RPBE gives the (010) surface of SiC [Cm] (5.8 Å film) an EA of 4.50 eV. When SiC (6H, P63mc) is measured, the electron affinity is 3.7 eV (300 K). WC gives the zinc blende gallium phosphide (110) surface [F-43m] (15.4 Å thick film) a γ_surf of 0.86 J/m2. When the (110) surface of GaP (F-43m) is measured, the surface energy is 1.9 J/m² (zinc-blende, (110) face). DFT (PBEsol) predicts that an isolated sheet of Sn4TeS5Se2 has an E_f of -0.35 eV atom⁻¹. r²SCAN+rVV10 predicts that the KSbS2 (001) surface [C2/c] (11.9 Å thick film) (remark: doubtful: it includes the strain energy of another functional's geometry) has a γ_surf of 0.24 J/m2. DFT (LDA) predicts that an isolated sheet of tungsten disulfide [P63/mmc] (thickness of 2 layers) has an electron effective mass m* of 0.59 m_e. SevenNet-l3i5+D3(BJ) (machine-learned potential) predicts that La4ScAlLu2O12 [Cm] has a bulk modulus of 135 GPa. HSE06@PBE gives an isolated sheet of indium monotelluride [R3m] (thickness 1 layer) an EA of 3.58 eV. DFT (PBE) gives the chromium monosilicide (11-20) surface [P63/mmc] (4.2 Å thick film) a γ_surf of 0.88 J/m2. DFT (PBE) predicts that the GeSi2C2Sn (010) surface [Cm] (3.4 Å thick film) has a γ_surf of 0.82 J/m2. DFT (PBE) gives ZB gallium arsenide a volume per atom of 23.7 A^3/atom. Measurements on GaAs (F-43m) find a volume of 22.59 Å³/atom (diffraction). DFT (PBEsol) gives the Zn2STe (11-20) surface [P3m1] (8.1 Å thick film) a valence band maximum below the vacuum level of 5.49 eV. DFT (r2SCAN) predicts that GeC2N4 [Pn-3m] has a volume per atom of 23.0 A^3/atom. DFT (PBEsol) predicts that PtCoO2 [R-3m] has an a of 2.806 Å and a c-axis lattice parameter of 17.73 Å. Measurements on it find a = 2.82, c = 17.8 Å (delafossite). DFT (PBEsol) gives a neutral vacancy on the W sublattice in WMoSi4 [Cmme] (36 atoms/cell) a density of electronic states g(E) within roughly 0.4 eV on either side of the Fermi level of 0.126 states/eV per atom. DFT (PBEsol) gives the (001) surface of PdSi [P213] (7.3 Å film) a density of electronic states g(E) within roughly 0.2 eV on either side of the Fermi level of 0.338 states/eV per atom. DFT (PBEsol) gives the theta-Al2Cu (101) surface [I4/mcm] (5.6 Å thick film) a work function of 4.48 eV. DFT (PBE) gives Lu3Pt3In2Sn [Amm2] a density of electronic states g(E) within roughly 0.4 eV on either side of the Fermi level of 0.460 states/eV per atom. DFT (PBE) gives the CdSnTe2 (11-20) surface [R-3m] (8.9 Å thick film) an average nearest-neighbour interatomic distance of 2.859 Å, a slab thickness d between the centres of the outermost atoms of 7.622 Å and a shortest interatomic contact of 2.806 Å. DFT (PBEsol) gives MgCdZn2S4 [Cm] a volume per atom of 21.4 A^3/atom. MACE-MPA-0 (machine-learned potential) gives the In3NAs2 (11-20) surface [P3m1] (6.0 Å thick film) a γ_surf of 0.38 J/m2. DFT (r2SCAN) gives the (010) surface of W2MoCrN4 [Cm] (4.2 Å film) a density of electronic states g(E) within roughly 0.2 eV on either side of the Fermi level of 0.323 states/eV per atom, a spin polarization near E_F of -10.03 % and a largest atomic spin magnetic moment of 1.374 Bohr magnetons. HSE06@PBE gives wurtzite zinc telluride a calculated lowest direct bandgap of 2.245 eV. In experiments on ZnTe (P63mc), the band gap is 2.3 eV (nanostructure, micro-photoluminescence of single nanowires at room temperature). DFT (LDA) gives a substitutional Ta impurity at the Nb site in NbVN2 [P-6m2] (doped with 25% tantalum) a density of electronic states g(E) within roughly 0.4 eV on either side of the Fermi level of 0.208 states/eV per atom. GFN1-xTB (tight binding) predicts that zinc blende SiGe [F-43m] has a polycrystalline longitudinal elastic wave velocity v_l of 5.953 km s⁻¹, a S-wave velocity of the polycrystalline material of 3.279 km s⁻¹ and a Debye temperature from elastic constants of 381.8 K.